[GGA-PBE] rhombohedral Cu₅Zn₂ (112̄0) surface (space group R3̄m), 5.3 Å thick: DOS near EF (about ±0.2 eV) = 0.320 states/eV per atom
[SevenNet-l3i5 (machine-learned potential)] trigonal PdNi₂ (space group P3̄m1): arithmetic mean of the Voigt and Reuss shear moduli = 64.22 GPa, Hill-averaged Young's modulus = 171.5 GPa, single-crystal elastic constant C11 = 275.7 GPa, single-crystal elastic constant C12 = 124.5 GPa, single-crystal elastic constant C13 = 109.8 GPa, single-crystal elastic constant C33 = 328.7 GPa
[MACE-MPA-0 (machine-learned potential)] PdTeSe (space group P213): PdSe₂–PdTe₂ mixing energy (Pa3̄ endmembers as reference) = -14.98 meV per atom
[rVV10] V2MoO8 (space group Cm), sheet, 1 layer: avg. NN distance rNN = 1.730 Å, out-of-plane distance between the outermost atoms = 4.311 Å, unit cell dimension a = 3.636 Å, lattice parameter b = 18.78 Å
[GGA-PBE] tetragonal Sr₂FeNiO₆ (space group P4/mmm): net spin moment = 0.44 μB per atom; vs lab value: SrFe0.5Ni0.5O3 (alloy, Pm-3m): saturation moment per atom = 0.36 μB (5 K, SQUID magnetometry)
[LDA] triclinic Sb₄S₃Te₃ (space group P1̄): unit cell dimension a = 4.062 Å, lattice parameter b = 7.025 Å, c = 9.740 Å
[r²SCAN] monoclinic In₂Ga₂P₂SbAs (space group Pm): ρ = 5.088 g/cm3, avg. NN distance rNN = 2.462 Å, unit cell dimension a = 6.816 Å, lattice parameter b = 4.165 Å, c = 7.216 Å, angle between the a and c axes of the conventional cell = 90.18 degrees
[GGA-PBEsol] rhombohedral boron subphosphide (space group R3̄m), point defect P_B× (next to 5 B and 1 P), in the phosphorus-rich limit, using a cell of 28 atoms: formation enthalpy = 4.65 eV
[GGA-PBE] NbMo2CN2 (space group P-6m2), P substituting for C, 1 in 4: DOS near EF (about ±0.4 eV) = 0.306 states/eV per atom
[GGA-PBEsol] orthorhombic Y₄S₃O₃ (space group Pnc2): V/N = 20.3 Å³ per atom
[r²SCAN] rhombohedral Ca₂PI (space group R3̄m), point defect Se_I, x_Se = 14.3% (remark: doubtful: the moment doesn't fit the electron count, so bands are partly filled on this k-mesh): total magnetization of the cell = 0.853 μ_B, maximum site-projected spin moment = 0.056 μ_B
[r²SCAN] tetragonal RuCuAl₄ (101) surface (space group P4/mmm), 10.0 Å thick: calculated band gap = 0.00 eV
[GGA-PBEsol] orthorhombic PtPdGeSi (space group Pmc2₁): DOS near EF (about ±0.2 eV) = 0.244 states/eV per atom, arithmetic mean of the Voigt and Reuss shear moduli = 65.01 GPa, Hill-averaged Young's modulus = 172.7 GPa, νH = 0.328, longitudinal sound speed in the polycrystalline material = 4.832 km s⁻¹, transverse wave speed cT in a polycrystalline solid = 2.445 km s⁻¹
[r²SCAN] rhombohedral MnB₂VO₆ (space group R3̄): DOS near EF (about ±0.4 eV) = 0.284 states/eV per atom, spin polarization near the Fermi level = 100 %, maximum site-projected spin moment = 3.983 μ_B
[HSEsol] tetragonal K₂Li₂HfTiN₄ (space group I4̄2m): calculated band gap = 2.90 eV
[r²SCAN] Ba2TiMnSb4 (space group I-4m2) (remark: doubtful): DOS near EF (about ±0.2 eV) = 0.458 states/eV per atom, spin polarization near the Fermi level = -85.88 %, maximum site-projected spin moment = 4.021 μ_B
[GGA-PBEsol] rhombohedral Ga₂AsBi (112̄0) surface (space group R3m), 6.4 Å thick: specific surface energy = 0.48 J/m2
[GGA-PBEsol] hcp lutecium (112̄0) surface, 5.3 Å thick: DOS near EF (about ±0.2 eV) = 1.913 states/eV per atom
[GGA-PBEsol] hexagonal diamond elemental tin (0001) surface, 7.6-Å-thick slab passivated with hydrogen: calculated band gap = 0.15 eV; vs lab value: bulk Sn (α): band gap = 0.0 eV (300 K, direct)
[rSCAN] rhombohedral Na₂TaNbO₆ (space group R3) (remark: doubtful: it includes the strain energy of another functional's geometry): formation enthalpy = -2.80 eV/atom
[GGA-PBE] monoclinic PdNiGeSi (space group P2₁/m): DOS near EF (about ±0.4 eV) = 0.340 states/eV per atom
[GGA-PBE] monoclinic Si₂CGe (space group Cm): DOS near EF (about ±0.4 eV) = 0.120 states/eV per atom
[GGA-PBE] CuTe2Br (space group P21/c), (010) surface, 12.0 Å film: specific surface energy = 0.25 J/m2
[GGA-PBEsol] trigonal ScInN₂ (112̄0) surface (space group P3m1), 7.1 Å thick: conduction band minimum below the vacuum level = 3.30 eV